Simulation summary

C3FeThY2 in P4/mmm; r2SCAN; bulk modulus B: 120 GPa
C2CrGaMnNb in P-6m2; r2SCAN; bulk modulus B: 158 GPa
farringtonite-type cobalt orthophosphate; r²SCAN+U; bulk modulus B: 87 GPa [expt.: bulk modulus = 75 GPa (farringtonite-type monoclinic, 300 K, high-pressure powder XRD)]
Hf3V2C2 in I4/mmm; r2SCAN; bulk modulus B: 160 GPa
Hf2MoMn3 in P63/mmc; r2SCAN; bulk modulus B: 119 GPa
vanadium(IV) oxide (VO2) in P4/mnc; r²SCAN+U; bulk modulus B: 165 GPa [expt.: VO2 (monoclinic M1, P21/c): bulk modulus = 194 GPa (single crystal, 300 K, single-crystal XRD equation of state)]
HfO8Sr4Ti in P4/mbm; r2SCAN; bulk modulus B: 130 GPa
manganese aluminum (MnAl) in P4_2/mmc; r2SCAN; bulk modulus B: 109 GPa
CoFe in P6_3/mmc; r2SCAN; bulk modulus B: 189 GPa [expt.: CoFe (Pm-3m): bulk modulus = 188 GPa (300 K)]
ScInF6 in R-3; r2SCAN; bulk modulus B: 13 GPa
silver diphosphide (AgP2) in P2_1/c; r2SCAN; bulk modulus B: 72 GPa
BaBi3 in C2/m; r²SCAN+rVV10; bulk modulus B: 31 GPa
thallium bismuth diselenide (TlBiSe2) in Fd-3m; r²SCAN+rVV10; bulk modulus B: 46 GPa [expt.: TlBiSe2 (R-3m): bulk modulus = 35.1 GPa (powder, equation of state under pressure)]
divanadium phosphide (V2P) in P-62m; r2SCAN; bulk modulus B: 221 GPa
rock-salt NaCl in Fm-3m; r²SCAN+rVV10; bulk modulus B: 29 GPa [expt.: bulk modulus = 23.8 GPa (302 K, ultrasonic)]
Co2Fe6O20P3V in Pm; r²SCAN+U; bulk modulus B: 139 GPa
LiO4ScV in Cmcm; r2SCAN; bulk modulus B: 125 GPa
Ni3Pt in P63/mmc; r2SCAN; bulk modulus B: 204 GPa
norbergite-type Al3BO6; r2SCAN; bulk modulus B: 230 GPa
CdHf2O6Sr in Cmcm; r2SCAN; bulk modulus B: 181 GPa
Bi2InPd8 in Immm; r2SCAN; bulk modulus B: 137 GPa
clinoenstatite (magnesium metasilicate) in P2_1/c; r²SCAN+rVV10; bulk modulus B: 126 GPa [expt.: bulk modulus = 111 GPa (clinoenstatite P21/c)]
CuGaMnO4Zn in I-4; r²SCAN+U; bulk modulus B: 134 GPa
MoF5 in C2/m; r²SCAN+U+rVV10; bulk modulus B: 33 GPa
Cs5Ge2TeS6 in P-1; r2SCAN; bulk modulus B: 14 GPa
Be2Co3V in P-3m1; r2SCAN; bulk modulus B: 230 GPa
rhombohedral Sb2Se3 in R-3m; r²SCAN+rVV10; bulk modulus B: 36 GPa [expt.: Sb2Se3 (Pnma): bulk modulus = 30 GPa (powder, pressure-volume equation of state)]
cubic strontium titanium oxide; r2SCAN; bulk modulus B: 190 GPa [expt.: bulk modulus = 179 GPa]
CoFe6Pt in Pm-3; r2SCAN; bulk modulus B: 194 GPa
CuO3Ta in R-3c; r²SCAN+rVV10; bulk modulus B: 242 GPa
Ru3Tc in P-6m2; r2SCAN; bulk modulus B: 337 GPa
Bi3SbTe6 in R-3m; r²SCAN+rVV10; bulk modulus B: 30 GPa